* monoclinic Pt3S4Te2 (010) surface in C2/m, 11.3-Å-thick slab: mBEEF theoretical energy gap 0.00 eV
* cubic V4Mn3Mo in Im-3m: PBEsol formation enthalpy -0.23 eV/atom
* rhombohedral Ba7Al10 in R-3m, v_Al^× (site 2 of 3), supercell size: 34 atoms, chemical potential limit: Ba-rich: r2SCAN E_form 1.07 eV
* orthorhombic AuAg3 (001) surface in Cmcm, 7.1-Å-thick slab: PBEsol (remark: doubtful: the k-mesh, or the interpolation on it, may be too coarse) average DOS within approximately ±0.2 eV of the Fermi level 0.537 states/eV per atom
* TaVFe in Imma: r2SCAN+rVV10 V/N 13.5 Å³/atom
* cubic Ca6HfSe8 in Fm-3m: r2SCAN harmonic average of the effective mass of holes over crystal directions 0.528 m_0, G_H 31.45 GPa, Young's modulus E in the Hill approximation 76.95 GPa, c11 101.2 GPa, c12 18.99 GPa, c44 26.26 GPa
* kaolinite H4Al2Si2O9, freestanding sheet, 2-layer-thick film: r2SCAN theoretical minimum direct band gap 2.675 eV
* monoclinic Pb3SnS4 (010) surface in P2_1/m, 6.2-Å-thick slab: HSE06 theoretical minimum direct band gap 1.328 eV
* orthorhombic IrAsTe (100) surface in Pmn2_1, 9.8-Å-thick slab: LDA (remark: doubtful: it includes the strain energy of another functional's geometry) surface energy 1.57 J/m²
* filled skutterudite EuFe4Sb12, Mn_Fe, on 1 of 8 sublattice sites: PBEsol (remark: not the ground state; doubtful: the cells may be in different spin or electronic states, so their differences needn't come from the stated change) ΔE_sub 0.10 eV
* rhombohedral MgAg3Ga3 in R-3m: PBEsol average DOS within approximately ±0.4 eV of the Fermi level 0.314 states/eV per atom
* tetragonal MnFe2Pt (100) surface in I4/mmm, 7.2-Å-thick slab: PBEsol (remark: not the ground state) workfunction 4.42 eV
* trigonal MgLaCuP2 (11-20) surface in P3m1, 4.1-Å-thick slab: HSE06 EA 2.27 eV
* monoclinic Sr2SiO4 (110) surface in P2_1/m, 7.7-Å-thick slab: HISS theoretical energy gap 4.48 eV
* tetragonal Ti4VGa3 (101) surface in I4/mcm, 11.0-Å-thick slab: r2SCAN (remark: doubtful) surface energy 2.01 J/m²
* Al8PAs3Sb4 in Pm, Sn substituting for Al (site 7 of 8), 1 in 16: PET-OMat-S (machine-learned potential) ΔE_sub 0.93 eV
* monoclinic Zr3Pd4Ge2Si2 in C2/m, v_Zr^× (6-fold site), periodic cell with 33 atoms: mBEEF average DOS within approximately ±0.4 eV of the Fermi level 0.347 states/eV per atom
* PbAt2 in Cmc21: r2SCAN+rVV10 G_H 7.10 GPa, Young's modulus E in the Hill approximation 18.45 GPa, ν_VRH 0.299
* tetragonal CdGa2O4 in P-42m: DSH theoretical widest band gap in the vicinity of the Fermi level 4.652 eV, theoretical occupied-unoccupied gap 4.652 eV [experiment: CdGa2O4 (Fd-3m): band gap 3.5 eV (powder, diffuse reflectance)]
* monoclinic BaLaAgS3 (010) surface in P2_1/m, 8.5-Å-thick slab: HISS+SOC valence band maximum below the vacuum level 5.44 eV
* tetragonal ordered Rb2S0.5Se0.5 in P4/mmm: LDA conduction-band effective mass 0.31 m_0
* trigonal Nb3CrAl2C2 (11-20) surface in P3m1, 7.6-Å-thick slab: HSE06 average DOS within approximately ±0.2 eV of the Fermi level 0.355 states/eV per atom, spin polarization near the Fermi level 12.98 %, highest spin moment of any atom 2.566 Bohr magnetons
* monoclinic TaW2SnS8 in Cm: rVV10 average DOS within approximately ±0.4 eV of the Fermi level 0.324 states/eV per atom
* tetragonal PdFeOTe in P4/nmm: HISS net spin moment 1.08 μ_B/atom